Calculated properties

Compound, Symmetry, System, Theory, Remark, Result, measured
Cu2InAlO4, P-3m1, "neutral Al-on-Cu antisite, 32-atom cell", DFT-PBE, -, theoretical E_LUMO − E_HOMO 0.400 eV, -
monoclinic Ta2W2GeSi7, Cm, "As dopant on a Si site (site 5 of 7), As doping level: 3.57%", DFT-PBE, -, N(E) within ~0.4 eV of EF 0.236 states/eV per atom, -
ferroelectric sodium nitrite, -, "(110) surface plane, 11.9 Å thick film", DFT-PBEsol, -, EA 3.24 eV, -
MgSnN2, P-6m2, "(11-20) surface, 7.5 Å film", DFT-PBE, doubtful, N(E) within ~0.2 eV of EF 0.065 states/eV per atom, -
orthorhombic TaW2MoSe8, Pmm2, "neutral W vacancy (site 1 of 2), 24 atoms per supercell, pure elements as reference", DFT-PBE, doubtful: it includes the strain energy of another functional's geometry, ΔEf 2.93 eV, -
manganese aluminum boride MAB phase, -, -, DFT-PBEsol, -, net magnetization 0.14 μ_B/atom, -
orthorhombic silver sulfide, Cmcm, "(100) surface plane, 9.2 Å thick film", DFT (LDA), doubtful: it includes the strain energy of another functional's geometry, surface energy per unit area 0.40 J/m², -
monoclinic Sn4S5Se3, Pm, "neutral Se-on-Sn antisite defect (site 3 of 4), 24 atoms per supercell, pure elements as reference", SevenNet-l3i5 (machine-learned potential), doubtful: it includes the strain energy of another functional's geometry, ΔEf 2.20 eV, -
monoclinic hafnium oxide, -, "(010) surface plane, 10.3 Å thick film", DFT-PBE, -, EA 1.84 eV, HfO2 (phase not stated): electron affinity 2.7 eV
monoclinic In3AlP4, Cm, "(010) surface plane, 10.3 Å thick film", DFT-PBEsol, -, EA 4.25 eV, -
monoclinic HfSSe, P21/m, "sheet, layer number N = 1", WC, doubtful: it includes the strain energy of another functional's geometry, cleaving energy 0.02 J/m², -
orthorhombic perovskite barium metaplumbate, -, -, DFT-r2SCAN, -, atomic volume 15.8 Å³ per atom, volume 15.44 Å³/atom (diffraction)
SnBiSbS4, -, sheet, PBE0@PBE, "doubtful: the k-points may have missed a band edge, or a crossing of bands", ionization potential 6.36 eV, -
2H-SiC, P63mc, -, DFT-PBE, -, length of lattice vector a 3.097 Å; lattice parameter c 5.083 Å; density 3.155 g cm⁻³; mean nearest-neighbour distance 1.896 Å; minimum interatomic distance excluding H atoms 1.896 Å, "a = 3.081, c = 5.039 Å (α, wurtzite), density 3.2 g/cm³ (2H wurtzite, single crystal, X-ray density, X-ray diffraction)"
tetragonal diiron boride, I4/mcm, "C dopant on a B site, C doping level: 25%", DFT-PBEsol, -, length of lattice vector a 4.948 Å; lattice parameter c 4.195 Å; ⟨d⟩ from the doped site to its 10 NNs 2.103 Å; volume change per atom -0.515 %, -
B31 manganese phosphide, -, "(100) surface plane, 7.8 Å thick film", DFT-PBE, -, work function Φ 4.86 eV, -